We ran PBE0@PBE on LaLuO2S (P3m1) (+1.5% biaxial strain in the (0001) plane, other dimensions held) and found that its calculated bandgap energy is 4.73 eV.

We ran PBE+D3(BJ) on ordered Ge0.5Si0.5S2 (P-4m2) and found that its polycrystalline shear modulus in the Voigt-Reuss-Hill approximation is 19.44 GPa, its VRH Young's modulus is 48.83 GPa, its elastic stiffness c11 is 160.2 GPa, its elastic stiffness c12 is -5.74 GPa and its elastic stiffness c13 is 11.04 GPa.

When B3 LiCl is calculated with LDA, the calculated lowest direct bandgap is 5.914 eV. As measured, LiCl (Fm-3m) has a band gap of 9.5 eV (approximate, exciton absorption not clearly separated, optical absorption).

When an ultrathin sheet of ordered Bi2Se0.5S2.5 is calculated with PBEsol0 (remark: doubtful), the E_vac − E_CBM is 4.97 eV.

When AgCrS2 (R3m) is calculated with GGA-PBEsol, the max. atomic spin moment ms is 2.831 Bohr magnetons. In the lab, AgCrS2 (R3m) shows an ordered moment of 2.66 μB (for Cr, 1.5 K, neutron powder diffraction).

When Cu2Co3Ni3 (P4mm) is calculated with MACE-MPA-0 (machine-learned potential), the polycrystalline shear modulus in the Voigt-Reuss-Hill approximation is 87.40 GPa, the VRH Young's modulus is 226.0 GPa, the elastic stiffness c11 is 246.7 GPa, the elastic stiffness c12 is 143.9 GPa, the elastic stiffness c13 is 147.2 GPa and the elastic stiffness c33 is 269.2 GPa.

When ordered PbHf0.5Ti0.5O3 (P4mm) (under biaxial strain of +1.6% in the (001) plane, other dimensions fixed) is calculated with GGA-PBE, the hole eff. mass (directional harmonic avg.) is 0.606 m₀, the elastic strain energy is 6.127 meV atom⁻¹ and the mean in-plane stress (negative in compression) is 4.651 GPa.

When an ultrathin sheet of SnPbSSe (biaxial in-plane strain ε = +0.75%) is calculated with LDA, the CBM effective mass is 0.17 m₀.

When Pb5Se3Te2 (C2/m) (+0.5% biaxial strain in the (001) plane) is calculated with GGA-PBEsol, the cell parameter a is 14.71 Å, the b-axis lattice constant is 4.435 Å, the c-axis length is 10.74 Å, the density ρ is 8.318 g cm⁻³, the average nearest-neighbor distance ⟨dNN⟩ is 3.086 Å and the minimum first-shell distance around Se is 3.040 Å.

When Hg2Cd5S6Te (R3m) is calculated with PET-OMat-S (machine-learned potential), the lowest optical phonon frequency at Γ (imaginary shown as negative) is 18.96 cm-1.

We ran AM05 on Al3As2Sb (I-4m2) (uniaxially strained by -1.5% along [001]) and found that its mean atomic volume is 24.9 Å^3/atom.

When Zr6BiSb (P-6m2) is calculated with GGA-PBE, the mean atomic volume is 22.6 Å^3/atom.

We ran vdW-DF on GaAl2P2As (Imm2) and found that its mean atomic volume is 22.7 Å^3/atom.

When CuZnSn2O6 (R3) is calculated with GGA-PBE, the mean atomic volume is 11.8 Å^3/atom.

We ran GGA-PBEsol on rutile GeO2 (P42/mnm) (+1% biaxial strain in the (001) plane) and found that its lowest optical phonon frequency at Γ (imaginary shown as negative) is 153.4 cm-1, its average ε∞ is 4.444 and its long-wavelength refractive index n∞ averaged over polarisation directions is 2.108. Experimentally, unstrained GeO2 (P42/mnm) has an electronic permittivity of 4.1 (in the basal plane). Experimentally, unstrained GeO2 (tetragonal, rutile, P42/mnm) has a refractive index of 2.05.

We ran PET-MAD-S 1.6 (machine-learned potential) on Mg3SnSe2Te2 (Pmmm) and found that its mean atomic volume is 25.2 Å^3/atom.

When CdS (P-6m2) is calculated with r²SCAN (remark: doubtful), the average DOS within approximately ±0.4 eV of the Fermi level is 0.104 states/eV per atom.

When BaPbZr2O6 (Pmm2) (-2% (001) biaxial strain) is calculated with GGA-PBEsol, the static dielectric constant κ is 48.7.

When TiMo2C3 (P-6m2) (+3% biaxial strain in the (0001) plane) is calculated with GGA-PBE, the cell parameter a is 3.032 Å, the c-axis length is 16.59 Å, the density ρ is 6.933 g cm⁻³, the average nearest-neighbor distance ⟨dNN⟩ is 2.206 Å, the minimum first-shell distance around Mo is 2.180 Å and the largest Mo–ligand distance in the first coordination shell is 2.253 Å.

We ran MACE-MPA-0 (machine-learned potential) on AgAu2Sn (Pmm2) (remark: without LO-TO splitting) and found that its top zone-centre optical mode is 122 cm-1.

We ran r²SCAN on SrBiO3 (P21/c) and found that its mean atomic volume is 15.6 Å^3/atom. In experiments on it, the volume is 15.38 Å³/atom (diffraction).

We ran bond-order (force field) on wurtzite CdSe (uniaxially strained by +1.5% along [0001]) and found that its lowest optical phonon frequency at Γ (imaginary shown as negative) is 56.16 cm-1.

When rutile RuO2 (uniaxially strained by +1% along [001]) is calculated with r²SCAN (remark: without LO-TO splitting), the top zone-centre optical mode is 714 cm-1. Experimentally, unstrained RuO2 (rutile, P42/mnm) has a highest zone-centre phonon of 716 cm⁻¹ (single crystal, B2g, highest of Raman-active modes only, Raman scattering).

We ran rev-vdW-DF2 on MoReS3Se (P3m1) and found that its average DOS within approximately ±0.2 eV of the Fermi level is 0.416 states/eV per atom.

When HfZrSe4 (P-3m1) (+2.25% biaxial strain in the (0001) plane) is calculated with HSE06@PBE, the calculated lowest direct bandgap is 1.840 eV.

When ordered FeCo2In0.5Al0.5 (R-3m) (+2.4% (0001) biaxial strain) is calculated with r2SCAN+rVV10, the max. atomic spin moment ms is 2.973 Bohr magnetons.

We ran r²SCAN on Cd3BeS2Se2 (Cmm2) and found that its θD from elastic constants is 246.9 K.

When NaCrAsO4 (P-1) is calculated with PBE+U, the max. atomic spin moment ms is 3.720 Bohr magnetons.

When TiTa3Co8 (P3m1) (uniaxially strained by +1.5% along [0001]) is calculated with EAM (force field), the elastic strain energy is 1.807 meV atom⁻¹ and the σ_uniaxial (tensile > 0) is 2.974 GPa.

We ran GGA-PBEsol on NiCuAl5 (R3m) and found that its ΔHf is -0.16 eV per atom.

We ran GGA-PBE on CsRbZrCl6 (F-43m) (+1.6% uniaxial strain along [110], other dimensions held) (remark: doubtful) and found that its CBM effective mass is 2.55 m₀.

When NbTi2MoS8 (P-6m2) is calculated with LDA, the average DOS within approximately ±0.4 eV of the Fermi level is 0.414 states/eV per atom.